Calculated properties

DFT (r2SCAN) gives IrInNa2S4 in R-3m a volume of 19.2 Å³/atom.
DFT (r2SCAN) gives K2GeH3 in P3m1 a volume of 29.5 Å³/atom.
r2SCANh predicts that tetragonal cesium perrhenate in I41/a has a volume of 21.4 Å³/atom.
DFT (r2SCAN) predicts that Al4Be16Rh3Ru in R3m has a volume of 9.4 Å³/atom.
DFT (r2SCAN) predicts that Ga4ZnTaHfSi in Pmm2 has a volume of 15.8 Å³/atom.
DFT (r2SCAN) gives CuAgSb2Se4 in P21/m a volume of 25.6 Å³/atom.
DFT (r2SCAN) predicts that MgAl4Ti5N10 in P3m1 has a volume of 10.1 Å³/atom.
r2SCAN+rVV10 predicts that TlGe2Te3 in P-31m has a volume of 33.2 Å³/atom.
DFT (r2SCAN) predicts that BePt7TiSi in I4mm has a volume of 14.7 Å³/atom.
DFT (r2SCAN) predicts that Mg3B5C in P-62m has a volume of 9.1 Å³/atom.
r2SCAN+rVV10 gives chalcopyrite AgTlTe2 a volume of 34.5 Å³/atom. Experiment gives AgTlTe2 (I-4m2) a volume of 29.23 Å³/atom (diffraction).
r2SCAN+rVV10 predicts that Ir4Li5H in P63/mmc has a volume of 12.0 Å³/atom.
r2SCAN+rVV10 gives PbTe3 in P4/mmm a volume of 33.1 Å³/atom.
DFT (r2SCAN) gives NiCo2Fe in Fm-3m a volume of 11.1 Å³/atom.
r2SCAN+rVV10 gives rock-salt zirconium monoarsenide a volume of 20.2 Å³/atom. As measured, ZrAs (P63/mmc) has a volume of 20.16 Å³/atom (diffraction).
r2SCANh predicts that Sn2Ag3Si3P6 in I-43m has a volume of 20.1 Å³/atom. In the lab, Sn2Ag3Si3P6 (I-43m) shows a volume of 19.60 Å³/atom (diffraction).
hybrid DFT (HSE06) gives ScAuO2 in R-3m a volume of 13.8 Å³/atom.
DFT (r2SCAN) predicts that NiCoMnSi in F-43m has a volume of 11.4 Å³/atom.
DFT (r2SCAN) gives half-Heusler LuPdSb in F-43m a volume of 22.7 Å³/atom.
r2SCANh gives VNiO3 in P-1 a volume of 9.7 Å³/atom.
DFT (r2SCAN) gives InZn2AuSb8 in P21 a volume of 32.8 Å³/atom.
DFT (r2SCAN) gives NiSmBN in P4/nmm a volume of 12.0 Å³/atom.
DFT (r2SCAN) predicts that SnGa2LiSb in P-4m2 has a volume of 24.3 Å³/atom.
DFT (r2SCAN) predicts that Ru3PaB in Pm-3m has a volume of 14.5 Å³/atom.